Task: estimate the PBE+D3 result for L12 FePd3 (Pm-3m, no. 221).
Answer: lattice parameter along the a axis 3.843 angstrom
When FePd3 (Pm-3m) is measured, a = 3.852 Å (AuCu3 type, 296 K, partially ordered, 12% Pd on Fe sites, neutron powder diffraction).

Q: What does HSE06 give for delafossite LaCuO2 (R-3m) (remark: the highest polar mode's)?
A: The zone-center transverse-optic mode frequency ω_TO is 607 cm-1.

Q: What does r2SCAN+D4 give for Au2 Ti1 (I4/mmm, no. 139) (remark: in its own antiferromagnetic order)?
A: The total magnetic moment per atom is 0.00 μB per atom.

Task: estimate the HSE06 result for A15 Nb3Sn (Pm-3n).
Answer: total magnetic moment per atom 0.25 μB per atom

Task: estimate the r2SCAN+D4 result for B20 iron germanide (P213, no. 198) (remark: in its own antiferromagnetic order).
Answer: total magnetic moment per atom 0.00 μB per atom
When it is measured, the net moment is 0.5 μB/atom (on a bulk sample).

Q: What does revTPSS give for CoP (Pnma)?
A: The atomic volume is 11.0 Å3/atom.
Experiment gives it a volume of 11.66 Å³/atom (diffraction).

Q: What does HSEsol give for potassium tetraborate (P-1, no. 2)?
A: The lattice parameter along the a axis is 6.455 angstrom, the b-axis lattice constant is 9.581 angstrom, the lattice constant c is 10.345 angstrom, the angle between the b and c axes is 89.30 deg, the lattice angle β is 77.41 deg and the angle between the a and b axes is 78.83 deg.

Task: estimate the GGA-PBEsol result for ytterbium phosphide (Fm-3m, no. 225).
Answer: modulus of elasticity in shear (isotropic) 43.8 GPa, polycrystalline elastic modulus E 109 GPa, ν_iso 0.250, elastic stiffness constant C11 191 GPa, elastic stiffness constant C12 14.0 GPa and elastic stiffness constant C13 14.0 GPa
As measured, YbP (Fm-3m) has a C11 of 270.3 GPa (NaCl structure, single crystal, Brillouin scattering) and a C12 of 150.4 GPa (NaCl structure, single crystal, Brillouin scattering).